Calculated properties

Cd6MgS8Zn in P-42m, at 4 GPa
functional: TM
calculated smallest direct gap: 1.686 eV

AlSb in F-43m
functional: r²SCAN
calculated smallest direct gap: 2.003 eV
experiment: smallest direct gap 2.3 eV (300 K)

Cl8Ge3 in F-43c, at 4 GPa
functional: M05
calculated smallest direct gap: 5.818 eV

Pb2SSe in P4/mmm, +1.5% shear strain between [001] and [110]
functional: r2SCAN+rVV10
calculated smallest direct gap: 0.425 eV
experiment: unstrained PbS0.5Se0.5 (alloy, Fm-3m): band gap 0.33 eV (300 K)